Ga3Al5P7As (space group R3m), -0.75% biaxial strain in the (0001) plane / MACE-MPA-0 (machine-learned potential) / volume per atom 21 A^3/atom
BiAgTe2 (space group P4/mmm, tetragonal) / PBEsol / mass density 8.335 g/cm³ / mean nearest-neighbour (NN) spacing 3.052 Å / a-axis lattice constant 4.321 Å / cell parameter along the c axis 6.105 Å / shortest Bi–X distance (X any atom) 3.052 Å [observed: BiAgTe2 (phase not stated): density 8.14 g/cm³ (X-ray density)]
Pt2Zn (space group Fd-3m) / r2SCAN / mass density 15.09 g/cm³ / mean nearest-neighbour (NN) spacing 2.757 Å / a-axis lattice constant 7.375 Å / mean distance d_avg of the 16 nearest atoms from the Zn site 3.091 Å
SnGaH5 (space group Immm) / r2SCAN-L / D(E) averaged from about 0.2 eV below to about 0.2 eV above E_F 0.163 states/eV per atom
ZnTa2C (space group R-3m, rhombohedral) / HSEsol+SOC / calculated band-gap energy 0.0 eV
Sn4Ru (space group P3121, trigonal) / BEEF-vdW / volume per atom 24 A^3/atom
TaMg2S3 (space group P-3m1, trigonal) / PBEsol (remark: without LO-TO splitting) / highest Γ-point phonon frequency 378 1/cm
Ba2LaNbO6 (space group C2/m) / SevenNet-l3i5+D3(BJ) (machine-learned potential) / volume per atom 16 A^3/atom [observed: volume 16.10 Å³/atom (diffraction)]
VInCd2As4 (space group I-4, tetragonal) / LDA / D(E) averaged from about 0.2 eV below to about 0.2 eV above E_F 0.214 states/eV per atom
GaHf3C (space group Pm-3m, cubic) / HSE06 / calculated band-gap energy 0.0 eV
NiMg3O4 (space group Cmmm, orthorhombic) / rigid-ion Morse (force field) / Voigt–Reuss–Hill shear modulus 104.4 GPa / polycrystalline Young's modulus (Hill) 261.1 GPa / highest zone-center phonon frequency of the computed cell 699.6 1/cm / ν (Hill average) 0.250 / v_L (polycrystal) 8.538 km s⁻¹ / polycrystalline shear wave velocity 4.928 km s⁻¹
Pd5Ti3 (space group P4/mmm, tetragonal), under uniaxial strain of -2.4% in the [100] direction / HSE06 / volume per atom 15 A^3/atom
Mg5CaSe6 (space group C2/m, monoclinic), (100) plane strained biaxially by -0.8% / r2SCAN / conduction-band effective mass 0.36 m₀
In2Al4As5P (space group P3m1) / SOGGA / lowest q = 0 optical phonon frequency ν_opt (minus sign if imaginary) 31.28 1/cm
beta-quartz SiO2, under uniaxial strain of +1.2% in the [0001] direction / MACE-MPA-0 (machine-learned potential) / E_strain 0.672 meV atom⁻¹ / uniaxial tensile stress (negative in compression) 1.308 GPa
SnSc4Se3 (space group Cmmm, orthorhombic), (010) plane strained biaxially by -2.25% / r2SCAN+SOC / D(E) averaged from about 0.2 eV below to about 0.2 eV above E_F 0.432 states/eV per atom
CaTa3N (space group Cmcm, orthorhombic) / PBEsol / D(E) averaged from about 0.2 eV below to about 0.2 eV above E_F 0.570 states/eV per atom / Voigt–Reuss–Hill shear modulus 69.40 GPa / polycrystalline Young's modulus (Hill) 176.2 GPa / ν (Hill average) 0.269 / v_L (polycrystal) 4.293 km s⁻¹ / polycrystalline shear wave velocity 2.413 km s⁻¹
Ga2TeSe (space group P-3m1) / r2SCAN+D3(BJ) / hole effective mass (harmonic mean over directions) 0.260 m₀
C8H10N2O3 (space group Cc), at 4 GPa / r2SCAN+D3(BJ) (remark: without LO-TO splitting) / highest Γ-point phonon frequency 3322 1/cm
CO2-III (space group Cmce), +2.4% uniaxial strain along [100] / HSE06+D3 / volume per atom 15 A^3/atom [observed: unstrained CO2 (Pa-3): volume 14.82 Å³/atom (150 K, diffraction)]
Pb4PdPt (space group P4/mmm, tetragonal) / PET-OMat-S (machine-learned potential) / Voigt–Reuss–Hill shear modulus 12.35 GPa / polycrystalline Young's modulus (Hill) 34.66 GPa / second-order elastic constant C11 75.49 GPa / second-order elastic constant C12 60.77 GPa / second-order elastic constant C13 42.54 GPa / second-order elastic constant C33 93.12 GPa
Ni4Pt (space group I4/mmm, tetragonal), ferromagnetic (110) planes stacked antiferromagnetically / PBEsol / D(E) averaged from about 0.4 eV below to about 0.4 eV above E_F 2.147 states/eV per atom / largest on-site spin moment 0.000 μ_B / E − E(FM start) 32.99 meV per Ni atom
Sr6AsP2At3 (space group C2/m, monoclinic), under uniaxial strain of -1% in the [100] direction / r2SCAN (remark: doubtful) / hole effective mass (harmonic mean over directions) 0.829 m₀
MoTi2Ge6 (space group C222, orthorhombic) / PET-OMAD-S (machine-learned potential) / volume per atom 15 A^3/atom
NaBrF2 (space group R-3m), at 5 GPa / PBEsol+D3 / calculated band-gap energy 0.9 eV
CrRaS2 (space group P4/nmm, tetragonal), NSP calculation / PBEsol / volume per atom 22 A^3/atom
SnPd5Ge (space group P4/mmm, tetragonal) / PBEsol / heat of formation -0.6 eV per atom
Al3Co3MoW (space group Pmm2, orthorhombic) / PBEsol (remark: doubtful: it relaxed to a cell whose proportions differ from the given one's by over 8%) / volume per atom 13 A^3/atom
KCsTeF6 (space group P312, trigonal), under +2.4% shear between [0001] and [11-20] / DD-RSH-CAM / E_onset (α = 10 μm⁻¹) 8.525 eV / R(589 nm) 2.742 % / 589 nm refractive index 1.397 / absorption index k at 589 nm 0.000 / 193 nm refractive index 1.506 / absorption index k at 193 nm 0.000
Ag2HgGeS4 (space group I-42m) / PBEsol / volume per atom 23 A^3/atom
MnInGe (space group P4/nmm, tetragonal) / PBEsol (remark: without LO-TO splitting) / highest Γ-point phonon frequency 245 1/cm
BiSnAg2Au (space group P3m1, trigonal) / r2SCAN / mass density 10.10 g/cm³ / mean nearest-neighbour (NN) spacing 2.834 Å / a-axis lattice constant 4.211 Å / cell parameter along the c axis 7.925 Å / first-shell ⟨d⟩ at the Ag site 2.826 Å